Simulation summary

PET-OMat-S (machine-learned potential) predicts that tetragonal TiHfSr2O6 [I4/m] has a cell volume per atom of 13 Å3/atom. PET-OMat-S (machine-learned potential) predicts that tetragonal NbHf3O8 [P-4m2] (biaxial ε_∥ = -1%, (001) plane) has a cell volume per atom of 11 Å3/atom. r²SCAN predicts that cinnabar-type HgTe (biaxial ε_∥ = -1%, (0001) plane) has a cell volume per atom of 32 Å3/atom. When unstrained HgTe (F-43m) is measured, the volume is 33.50 Å³/atom (diffraction). DFT-LDA predicts that tetragonal Mn [I4/mmm] (at 6 GPa) has a cell volume per atom of 10 Å3/atom. Experiment gives Mn (I-43m) at ambient pressure a volume of 12.21 Å³/atom (298 K, diffraction). GFN1-xTB (tight binding) predicts that orthorhombic Ag5Cl3Br2 [Immm] has a cell volume per atom of 23 Å3/atom. GGA-PBEsol gives tetragonal GaCuSe2 [P4/mmm] (uniaxial strain ∥ [001]: -3%) a cell volume per atom of 17 Å3/atom. As measured, unstrained GaCuSe2 (I-42d) has a volume of 21.76 Å³/atom (293 K, diffraction). GFN1-xTB (tight binding) gives monoclinic Mo4SSe7 [Pm] (remark: doubtful: it relaxed to a cell whose proportions differ from the given one's by over 8%) a cell volume per atom of 20 Å3/atom. PET-OMat-S (machine-learned potential) predicts that β-Si3N4 [P6_3/m] (at 3 GPa) has a cell volume per atom of 10 Å3/atom. In the lab, Si3N4 (P63/m) at ambient pressure shows a volume of 10.42 Å³/atom (diffraction).